Within r²SCAN+rVV10, Li2Ti2CO2 [R-3m] is found to have an α_sol (flat surface) of 49 %, a plasmonic FOM (−Re ε/Im ε) at 633 nm of 0.00, a reflectivity R(λ = 633 nm) of 41 % and a ΔR between polarizations at 633 nm of 6 points.
PrBi₂AuO₄ [No. 123] was studied in hybrid DFT (HSE06) (remark: 4f levels left out), where its calculated energy gap equals 1.25 eV.
NaTiO(BO₃) [No. 62] was studied in DFT (r2SCAN), where its calculated energy gap equals 3.04 eV.
InPb [R-3m] was studied in anisotropic Eliashberg theory in PBEsol, where its critical temperature within the anisotropic Migdal–Eliashberg formalism equals 4.3 K. Measurements on InPb (phase not stated) find a superconducting temperature of 6.65 K.
Within hybrid DFT (HSE06), LiNbTeO₆ [No. 149] is found to have a calculated direct band gap of 3.76 eV.
YZnAl [No. 164] was studied in DFT-LDA, where its calculated density equals 5.14 g/cm3 and its DOS at the Fermi level equals 0.47 per eV per atom.
KPbSnH [No. 156] was studied in r²SCAN with spin-orbit coupling, where its valley splitting at the valence band maximum (r2SCAN) equals 0.000 meV.
Nb₂Co₂GaSb [No. 115] was studied in DFT (r2SCAN), where its volume per atom equals 16.4 Å^3/atom.
CdInBr₃ [No. 221] (gap: HSE06, wavelength: 589, thickness: 500) was studied in r²SCAN with independent particles and HSE06's gap, where absorption reaches 1 per μm (remark: by direct transitions alone, 0.75 eV above the indirect gap), where its optical absorption edge taken at α = 1 μm⁻¹ equals 2.74 eV.
BaAgP3O9 [P-6c2] was studied in r²SCAN+rVV10, where its magnetization M equals 0.00 μB/atom.
Within r²SCAN+rVV10, ThReN3 [R-3c] is found to have an α_sol (flat surface) of 51 %, a plasmonic FOM (−Re ε/Im ε) at 633 nm of 0.00 and a reflectivity R(λ = 633 nm) of 20 %.
Na₂Nb₄O₁₁ [No. 8] was studied in G₀W₀@r²SCAN, where its lowest direct r2SCAN+G0W0 bandgap equals 4.63 eV and its ΔEg (direct minus fundamental, G0W0 from r²SCAN) equals 1.04 eV. In experiments on Na2Nb4O11 (C2/c), the band gap is 3.6 eV (powder).
KTiO₂ [No. 166] was studied in DFT (PBEsol), where its magnetization M equals 0.00 μB/atom.
Within DFT (r2SCAN), Y2VO4(PO4) [I-4m2] is found to have a magnetization M of 0.00 μB/atom.
Ti2InN [R-3m] was studied in linear response in PBEsol, where its electron-phonon coupling strength equals 0.59.
BaCN₂ (barium carbodiimide) [No. 166] was studied in DFT (r2SCAN), where its E_f equals -0.93 eV per atom. Measurements on BaCN2 (phase not stated) find a formation enthalpy of -63.8 kcal/mol (298 K).
BaTiO3 [P4bm] was studied in DFT (r2SCAN), where its E_f equals -3.41 eV per atom. In experiments on BaTiO3 (P4mm), the formation enthalpy is -1659.8 kJ/mol (298 K).
KNb₃O₇ [No. 119] was studied in DFT (PBEsol), where its magnetization M equals 0.00 μB/atom.
Pt₂BeSi [No. 225] was studied in DFT (r2SCAN), where its calculated density equals 13.86 g/cm3, its cohesive energy Ec equals 5.42 eV per atom and its DOS at the Fermi level equals 0.406 per eV per atom.
Within linear response in PBEsol, Mo₃Re [No. 166] is found to have an electron-phonon coupling strength of 0.99. Measurements on Re0.25Mo0.75 (alloy, Im-3m) find an electron–phonon coupling constant of 0.69 (by McMillan's formula, McMillan formula).
Within DFT (r2SCAN), BaCd [No. 221] is found to have an α²F-weighted log-average phonon energy from r2SCAN of 6.5 meV, a London magnetic penetration depth of the defect-free crystal from r2SCAN of 52 nm, a r2SCAN superconducting coherence length in the clean limit of 1992 nm and a product λ⟨ω²⟩ of EPC constant and mean square phonon frequency of 25 meV².
Within r²SCAN+rVV10, BiMnS2Br [C2/m] is found to have a hole effective mass in the heaviest direction of 3.28 m_e, a VB1–VB2 splitting at the VBM of 0.21 eV, a minimum interband spacing to the next-higher band over near-edge electron states of 0.18 eV and a smallest separation ΔE_min to the next band for near-edge hole states of 0.14 eV.
Within r²SCAN+rVV10, KBa₂NH₂ [No. 166] is found to have a volume per atom of 22.3 Å^3/atom.
Within DFT (PBEsol), HfCu [P4/nmm] is found to have a calculated density of 12.31 g/cm3 and a DOS at the Fermi level of 0.55 per eV per atom.